Within MACE-MPA-0 (machine-learned potential), Zr2AlAgO6 [Pmm2] (at 5 GPa) is found to have a mean atomic volume of 13.2 Å^3/atom.

vacancy-ordered double perovskite Rb2SnBr6 [Fm-3m] was studied in LDA, where its mean atomic volume equals 31.1 Å^3/atom.

Sn2In2O7 [Fd-3m] (at 6 GPa) was studied in PBEsol, where its mean atomic volume equals 11.9 Å^3/atom.

ScAlSb2 [P4/mmm] was studied in r2SCAN, where its mean atomic volume equals 25.0 Å^3/atom.

Within PBEsol, RuSi2 [Fm-3m] is found to have a mean atomic volume of 14.8 Å^3/atom.

Within PBEsol, Nb6HfN7 [R-3m] is found to have a mean atomic volume of 10.6 Å^3/atom.

Within PBEsol, ZnCdSiTe4 [Ama2] is found to have a mean atomic volume of 31.4 Å^3/atom.

Within GFN1-xTB (tight binding), ordered Ge0.9Si0.1 [R3m] (biaxially strained by +1.2% in the (0001) plane) is found to have a mean atomic volume of 24.5 Å^3/atom.

Within PBE, NiPt2CoSi4 [Pm] (ε_[001] = -1%, uniaxial) is found to have a mean atomic volume of 13.6 Å^3/atom.

Within rVV10, cubic germanium selenide (at 1 GPa) is found to have a mean atomic volume of 23.2 Å^3/atom. In the lab, GeSe (Pnma) at ambient pressure shows a volume of 22.57 Å³/atom (diffraction).

Within PBEsol, rock-salt lanthanum nitride is found to have a mean atomic volume of 18.1 Å^3/atom. Measurements on it find a volume of 18.62 Å³/atom (diffraction).

Al2NiTa [I4/mmm] was studied in PBE, where its mean atomic volume equals 14.9 Å^3/atom.

NbZr3C4 [R-3m] (biaxially strained by -1% in the (0001) plane) was studied in PBEsol, where its mean atomic volume equals 12.1 Å^3/atom.

Within PBEsol, NbTaLi2S6 [R3] is found to have a mean atomic volume of 18.9 Å^3/atom.

Within GFN1-xTB (tight binding), indium phosphide (InP) [P63/mmc] is found to have a mean atomic volume of 20.6 Å^3/atom. When InP (F-43m) is measured, the volume is 25.27 Å³/atom (diffraction).

Within PBE, barium dititanate (BaTi2O5) [C2/m] (biaxially strained by +3% in the (001) plane) is found to have a mean atomic volume of 13.3 Å^3/atom. When unstrained BaTi2O5 (C2/m) is measured, the volume is 12.68 Å³/atom (diffraction).

Within GFN1-xTB (tight binding), Bi3SbTe6 [Pm] (-1.5% biaxial strain in the (001) plane) is found to have a mean atomic volume of 29.9 Å^3/atom.

PdNi [P-3m1] was studied in EAM (force field), where its mean atomic volume equals 13.2 Å^3/atom.

Within PBEsol, cubic perovskite strontium hafnate is found to have a mean atomic volume of 13.7 Å^3/atom.

tetrairon nitride (Fe4N) [P-43m] was studied in PBEsol, where its mean atomic volume equals 10.5 Å^3/atom. In experiments on it, the volume is 10.89 Å³/atom (diffraction).

Nb2Se5 [I4/mmm] (at 4 GPa) was studied in PBEsol, where its mean atomic volume equals 34.3 Å^3/atom.

Within PBE+D3(BJ), vanadyl arsenate (VAsO5) [P-1] (biaxially strained by +2% in the (001) plane) is found to have a mean atomic volume of 15.6 Å^3/atom. In the lab, unstrained VAsO5 (P21/c) shows a volume of 11.92 Å³/atom (298 K, diffraction).

Within PET-OMat-S (machine-learned potential), ordered MnHg0.5Cd0.5 [Fm-3m] (ε_[111] = +2.4%, uniaxial) is found to have a mean atomic volume of 18.4 Å^3/atom.

Ga2Nb [P6/mmm] was studied in r2SCAN, where its mean atomic volume equals 16.0 Å^3/atom.